CsAu (Pm-3m): calculated and measured properties

Debye temperature. Calculations give 110.1 K with AM05, 104.8 K with PET-OMAD-S (machine-learned potential), 105 K with r²SCAN, 104.3 K with GGA-PBEsol and 109.5 K with DFT-LDA. Experiment gives 72 K (CsCl type, from Moessbauer data, at 1 bar, Au-197 Moessbauer).

Lattice constant a. Calculations give 4.169 Å with GGA-PBEsol and 4.056 Å with DFT-LDA. Measurements give 4.263 Å (CsCl type).

Density. Calculations give 8.209 g/cm³ with DFT-LDA, 7.45 g/cm³ with r²SCAN+rVV10 and 7.562 g/cm³ with GGA-PBEsol. Measurements give 7.065 g/cm³ (CsCl type).

Volume. Calculations give 33.34 Å³/atom with DFT-LDA, 35.67 Å³/atom with WC, 38.92 Å³/atom with MS2, 38.95 Å³/atom with PBE+D3, 37.56 Å³/atom with optB88-vdW, 39.19 Å³/atom with r²SCAN, 42.23 Å³/atom with LAK, 42.92 Å³/atom with CHGNet 0.3.0 (machine-learned potential), 39.72 Å³/atom with rev-vdW-DF2, 33.14 Å³/atom with LDA+SOC, 36.22 Å³/atom with GGA-PBEsol, 38.59 Å³/atom with SevenNet-0+D3(BJ) (machine-learned potential), 38.51 Å³/atom with PET-MAD-S 1.6 (machine-learned potential) and 41.83 Å³/atom with GGA-PBE. Experiment gives 38.71 Å³/atom (diffraction).

Band gap. Calculations give 0.59 eV with LDA+SOC, 1.70 eV with PBE0, 0.64 eV with PBEsol+D3, 0.77 eV with GGA-PBEsol, 2.34 eV with evGW0, 1.87 eV with GW (G0W0 from PBE), 0.63 eV with DFT-LDA, 0.82 eV with PBEsol+SOC, 1.07 eV with HSE, 1.65 eV with PBE0@PBE, 0.89 eV with GGA-PBE, 1.31 eV with r²SCAN, 0.79 eV with WC and 1.05 eV with mBJ. Measurements give 2.6 eV (optical gap, CsCl type, 298 K).